Calculated properties

a Pourbaix diagram (r2SCAN+rVV10, with tabulated energies of ions and oxides) run on Pb3O2(SO4) (P21/m) finished: largest share of its atoms other than O and H that dissolve or leave as gas from pH 5 to 9 and from 0.6 to 1 V = 100 %, volume of the solids with oxygen that it turns into where it is least stable from pH 5 to 9 and from 0.6 to 1 V, over its own = 0.0, largest driving force to decompose in water from pH 5 to 9 and from 0.6 to 1 V = 0.10 eV per atom, log10 of its highest solubility in mol/kg from pH 5 to 9 and from 0.6 to 1 V = 0.00
a Pourbaix diagram (r2SCAN, with tabulated energies of ions and oxides) run on palmierite-type Pb3V2O8 finished: largest share of its atoms other than O and H that dissolve or leave as gas from pH 5 to 9 and from 0.6 to 1 V = 20 %, volume of the solids with oxygen that it turns into where it is least stable from pH 5 to 9 and from 0.6 to 1 V, over its own = 0.9, largest driving force to decompose in water from pH 5 to 9 and from 0.6 to 1 V = 0.03 eV per atom, log10 of its highest solubility in mol/kg from pH 5 to 9 and from 0.6 to 1 V = -4.2